Ruddlesden–Popper Sr3Ti2O7 (I4/mmm), +1.6% biaxial strain in the (001) plane
functional: revM06
calculated smallest direct gap: 5.685 eV

SrInClBr2 (P21/m), -2.4% biaxial strain in the (001) plane
functional: PBEsol
remark: without LO-TO splitting
top optical phonon: 194 cm-1

rhombohedral Al2In3As3Sb2 (R3m)
functional: PBE0
calculated smallest direct gap: 0.747 eV

delafossite AlAgO2 (R-3m)
functional: PBEsol
volume: 10.9 Å³/atom
measured: AlAgO2 (P63/mmc): volume 11.09 Å³/atom (diffraction)

orthorhombic SnIr3Ti3Li3Si2 (Imm2), biaxially strained by +0.75% in the (100) plane
functional: PET-OMAD-S (machine-learned potential)
volume: 13.9 Å³/atom

orthorhombic Rh2Ti (Cmmm)
functional: GAM
energy of formation: -0.62 eV/atom

tetragonal BiSO (I4/mmm)
functional: HSE06
remark: doubtful: it includes the strain energy of another functional's geometry
energy of formation: -0.76 eV/atom

Ta6IrPd (I4/mmm)
functional: PBEsol
energy of formation: -0.23 eV/atom

orthorhombic BaSi2 (Pnma)
functional: r²SCAN
volume: 29.5 Å³/atom
measured: volume 29.03 Å³/atom (diffraction)

monoclinic LiNa7S4 (Pm)
functional: MACE-MPA-0+D3(BJ) (machine-learned potential)
volume: 19.4 Å³/atom

monoclinic Pt5Ge (C2/m)
functional: HSE06
energy of formation: -0.24 eV/atom

monoclinic AlB2N3 (Cm), biaxially strained by +2% in the (001) plane
functional: LDA
energy relative to the unstrained cell: 11.29 meV/atom
mean in-plane stress, positive in tension: 10.33 GPa

trigonal AlGaSb2 (P3m1)
functional: PBEsol
shear modulus (Hill average): 29.03 GPa
Young's modulus (Hill average): 73.56 GPa
elastic constant C11: 95.89 GPa
elastic constant C12: 35.03 GPa
elastic constant C13: 25.06 GPa
elastic constant C33: 111.8 GPa

orthorhombic Au2Na4PAs (Amm2)
functional: HSE06
energy of formation: -0.52 eV/atom

orthorhombic Al2ZnAu5 (Cmmm)
functional: SevenNet-l3i5 (machine-learned potential)
remark: doubtful: it relaxed to a cell whose proportions differ from the given one's by over 8%
energy of formation: -0.27 eV/atom

rhombohedral TaCu3S3Te (R3m)
functional: LDA
mean electron mass: 1.16 m_e